First-principles data

crystal & symmetry & method & remark & bulk modulus [GPa] & experiment \\
\hline
orthorhombic MnFe$_2$Co$_2$Ni$_7$ & Amm2 & MEAM (force field) & - & 190 & - \\
yuanjiangite (AuSn) & - & MACE-MPA-0 (machine-learned potential) & - & 73 & - \\
hexagonal VIrSi & P-62m & PET-OMat-S (machine-learned potential) & - & 200 & - \\
orthorhombic InNa$_3$O$_2$ & Pmmm & MACE-MPA-0 (machine-learned potential) & - & 35 & - \\
cubic tetramanganese nitride & Pm-3m & SevenNet-0 (machine-learned potential) & - & 245 & - \\
cubic zirconium orthosilicate & F-43m & PBE & - & 103 & ZrSiO4 (I41/amd): bulk modulus 229.3 GPa (single crystal, 295 K, Voigt-Reuss-Hill average of measured adiabatic elastic constants) \\
rhombohedral Mg$_2$ZrGeO$_6$ & R3 & MACE-MPA-0 (machine-learned potential) & - & 147 & - \\
cubic perovskite potassium manganese trifluoride & Pm-3m & PBE & not the ground state & 63 & bulk modulus 64.89 GPa (perovskite, single crystal, 298 K, adiabatic, ultrasonic pulse) \\
trigonal ZnCd$_2$S$_2$Se & P3m1 & PBEsol & - & 63 & - \\
trigonal HfZr$_3$Nb$_2$N$_6$ & P3m1 & PET-OMat-S (machine-learned potential) & - & 252 & - \\
monoclinic Mg$_3$CdZn$_2$S$_6$ & Pm & SevenNet-0 (machine-learned potential) & - & 58 & - \\
orthorhombic zirconium orthogermanate & Cmmm & PBEsol & - & 223 & ZrGeO4 (I41/a): bulk modulus 238 GPa (high-pressure angle-dispersive powder X-ray diffraction) \\
monoclinic Ru$_2$CoNiSi$_8$ & Cm & PET-OMat-S (machine-learned potential) & - & 161 & - \\
tetragonal AlIn$_2$P$_2$As & I-4m2 & PET-OMAD-S (machine-learned potential) & - & 66 & - \\
monoclinic TaRuO$_4$ & P2$_1$/c & MACE-MPA-0 (machine-learned potential) & - & 250 & - \\
FeF2 & P42/mnm & PET-OMat-S (machine-learned potential) & - & 93 & bulk modulus 99.6 GPa (rutile, isothermal, converted from adiabatic, ultrasonic) \\